Calculated properties

| compound | space group | case | functional | remark | result | experiment |
|---|---|---|---|---|---|---|
| tetragonal Mg4CdTl3 | #123 | - | r2SCAN meta-GGA | - | net magnetization 0.0 μB/atom | - |
| Ti2AgBe2 | P4/mbm | no spin | r2SCAN meta-GGA | - | formation energy -0.1 eV atom⁻¹ | - |
| CrB-type YGe | Cmcm | dilute Tl solute | r2SCAN meta-GGA | - | dissolution energy of thallium 0.44 eV; dissolution energy of thallium at saturation 0.44 eV; ΔV_rel(Tl) 11.3 Å³ | - |
| Ta4GaC3 | P63/mmc | (10-11) surface | r2SCAN meta-GGA | - | surface energy per unit area 2.4 J/m2 | - |
| Zn15NbO16 | Cm | - | r2SCAN meta-GGA | - | density ρ 5.61 g/cm³; energy relative to the most stable decomposition products 101 meV per atom; E_coh per atom 3.91 eV atom⁻¹; density of states at the Fermi level 0.13 per eV per atom | - |
| PdAg2Se | Cmcm | - | r2SCAN meta-GGA | - | volume 19 Å^3/atom | - |
| (221) cubic Mn3Co8Si5 surface | #221 | - | r2SCAN meta-GGA | - | surface energy per unit area 2.6 J/m2 | - |
| gamma-In2Se3 | - | - | HSE06 hybrid DFT | - | calculated direct band gap 1.95 eV | band gap 1.81 eV (γ) |
| CsSrH3 | Pm-3m | (210) surface | r2SCAN+rVV10 | - | surface energy per unit area 0.5 J/m2 | - |
| orthorhombic MgPt2Ga2 | #59 | neutral vacancy on the gallium sublattice | r2SCAN meta-GGA | - | change in total cell magnetization due to one vacancy 0.00 μB | - |
| hexagonal Zr3C2Sb | #194 | - | r2SCAN meta-GGA | - | calculated band gap Eg 0.0 eV | - |
| monoclinic GeSiSe3 | #12 | - | rev-vdW-DF2 | - | volume 25 Å^3/atom | - |
| tetragonal Mg2WPd9 | #123 | - | r2SCAN meta-GGA | - | net magnetization 0.0 μB/atom | - |
| (112) tetragonal Tb2HfAl9 surface | #123 | - | r2SCAN meta-GGA | - | workfunction 4.0 eV | - |
| Na2GdCl5 | Pnma | - | r2SCAN meta-GGA | - | bulk modulus B0 25 GPa | - |
| ε-Fe5Al8 | - | - | r2SCAN meta-GGA | - | volume 13 Å^3/atom | - |
| L10 CoPt | P4/mmm | - | r2SCAN+rVV10 | - | formation energy -0.1 eV atom⁻¹ | - |
| tetragonal TaFePd6 | #123 | - | r2SCAN meta-GGA | - | shear modulus 77 GPa; Young modulus 204 GPa | - |
| tetragonal Zn32O16TeSe15 | #82 | - | r2SCANh | - | net magnetization 0.0 μB/atom | - |
| L21 Ru2MnGa | - | - | r2SCAN meta-GGA | - | volume 13 Å^3/atom | - |
| trigonal HgO | #154 | - | r2SCAN+rVV10 | - | volume 16 Å^3/atom | HgO (Imm2): volume 16.13 Å³/atom (diffraction) |
| MgHg2Cd2Se5 | I-4m2 | interstitial Li | a hydrogen-like model (on r2SCAN+rVV10's band mass) | a hydrogen-like estimate | donor level below the CBM 0.01 eV; deepest defect energy level (above the VBM or below the CBM, whichever is closer) 0.01 eV | - |
| Pt3Cu2 | R-3m | - | r2SCAN meta-GGA | - | shear modulus 78 GPa; Young modulus 209 GPa | - |
| (10-12) trigonal Hf2ZrC3 surface | #164 | - | RPBE | - | energy of hydrogen adsorption with the revised Perdew–Burke–Ernzerhof (RPBE) functional -0.477 eV | - |
| hexagonal LiY27B53 | #187 | - | DFT (PBEsol) | - | density ρ 5.12 g/cm³; energy relative to the most stable decomposition products 27 meV per atom; density of states at the Fermi level 0.37 per eV per atom | - |
| V3Cr2 | I4/mmm | (107) surface | r2SCAN meta-GGA | - | surface energy per unit area 2.7 J/m2 | - |
| (100) olivine-type Mg2SiS4 surface | #62 | - | r2SCAN meta-GGA | - | surface energy per unit area 0.5 J/m2 | - |
| (100) orthorhombic Y3Pt4Si4 surface | #71 | - | r2SCAN meta-GGA | - | surface energy per unit area 1.5 J/m2 | - |
| cubic W3Ir29 | #221 | no spin | r2SCAN meta-GGA | - | volume 14 Å^3/atom | - |
| (120) tetragonal FeIr4 surface | #87 | - | r2SCAN+rVV10 | - | workfunction 4.8 eV | - |
| cubic Ho3CBi | #221 | - | r2SCAN+rVV10 | 4f levels left out | calculated band gap Eg 0.0 eV | - |
| hexagonal Zr5RuSb3 | #193 | - | r2SCAN, harmonic | - | min ω_opt(Γ) (r2SCAN, < 0 if imaginary) -38 cm^-1; r2SCAN frequency of the highest-lying Γ phonon before the LO-TO correction 251 cm^-1; min. cell-doubling phonon freq. (r2SCAN, imaginary as negative) -61 cm^-1; frequency of the most unstable phonon mode from r2SCAN (negative, or 0 if all modes are stable) -61 cm^-1; maximum phonon frequency (r2SCAN) 252 cm^-1 | - |